| compound | symmetry | case | observed | theory | remark | result |
|---|---|---|---|---|---|---|
| NaPO3 | R3m | - | - | optB88-vdW | - | hole effective mass (harmonic mean over directions) 1.984 mₑ |
| Ti2N2O | Cmc21, #36 | - | - | DFT-PBEsol | doubtful | hole effective mass (harmonic mean over directions) 1.907 mₑ |
| Sn2GeSi3N8 | Pm | +0.75% biaxial strain in the (001) plane | - | revPBE+D3(BJ) | doubtful | hole effective mass (harmonic mean over directions) 3.168 mₑ |
| rock-salt SrSe | Fm-3m | -1.2% uniaxial strain along [001] | - | revPBE | - | hole effective mass (harmonic mean over directions) 0.429 mₑ |
| Al3P2As | I-4m2, #119 | - | - | DFT-PBE | - | hole effective mass (harmonic mean over directions) 0.307 mₑ; Hill shear modulus 44.54 GPa; Hill-averaged Young's modulus 112.1 GPa; elastic stiffness coefficient c11 145.5 GPa; elastic stiffness coefficient c12 30.10 GPa |
| ordered In0.5Ga0.5P | Cm, #8 | +0.75% uniaxial strain along [100] | - | DFT-PBEsol | - | hole effective mass (harmonic mean over directions) 0.169 mₑ |
| Ta2NbVO10 | Amm2, #38 | - | - | DFT-PBE | doubtful | hole effective mass (harmonic mean over directions) 2.713 mₑ |
| Se | P3121 | - | hole mass 1.4 m_e (trigonal, density-of-states), shear modulus 9 GPa, Young's modulus 23.4 GPa (trigonal, isotropic value calculated from elastic data), C11 18.7 GPa (hexagonal, single crystal, 300 K), C12 7.1 GPa (hexagonal, single crystal, 300 K) | PBE+D3(BJ) | - | hole effective mass (harmonic mean over directions) 0.234 mₑ; Hill shear modulus 19.06 GPa; Hill-averaged Young's modulus 46.57 GPa; elastic stiffness coefficient c11 36.11 GPa; elastic stiffness coefficient c12 9.58 GPa |
| moly disulfide (MoS2) | - | isolated sheet, -2.4% biaxial strain in its plane | - | non-SCC DFTB+LJ (tight binding) | - | hole effective mass (harmonic mean over directions) 0.924 mₑ; strain energy 23.03 meV per atom; average in-plane stress (tensile positive) -5.137 N/m |
| GaBN2 | R3m, #160 | - | - | DFT (LDA) | - | hole effective mass (harmonic mean over directions) 0.596 mₑ; Hill shear modulus 141.8 GPa; Hill-averaged Young's modulus 358.8 GPa; elastic stiffness coefficient c11 404.5 GPa; elastic stiffness coefficient c12 179.3 GPa |
| HfTiS4 | P-4m2 | - | - | DFT-PBE | doubtful: the gap is so narrow that the bands may be inverted | hole effective mass (harmonic mean over directions) 0.263 mₑ |
| Cs2ClBr | P4/mmm | +1.5% biaxial strain in the (001) plane | - | PBEsol+D3(BJ) | - | hole effective mass (harmonic mean over directions) 0.926 mₑ; strain energy 1.779 meV per atom; half-trace of the in-plane stress tensor (compression negative) 0.615 GPa |
| Ba2SrTi3O9 | P3m1, #156 | - | - | DFT (r2SCAN) | - | hole effective mass (harmonic mean over directions) 1.415 mₑ |
| ordered Mg0.5Zn0.5SiN2 | Pc, #7 | - | - | AM05 | - | hole effective mass (harmonic mean over directions) 1.143 mₑ |
| Al7PAs6 | Imm2, #44 | - | - | DFT (LDA) | - | hole effective mass (harmonic mean over directions) 0.372 mₑ |
| chromium thiobromide (CrSBr) | Pmmn, #59 | - | ordered moment 3.09 μB (for Cr, at 1.8 K, by neutron diffraction, on a powder) | DFT-PBE | - | hole effective mass (harmonic mean over directions) 0.582 mₑ; maximum atom-resolved spin moment 3.236 μ_B |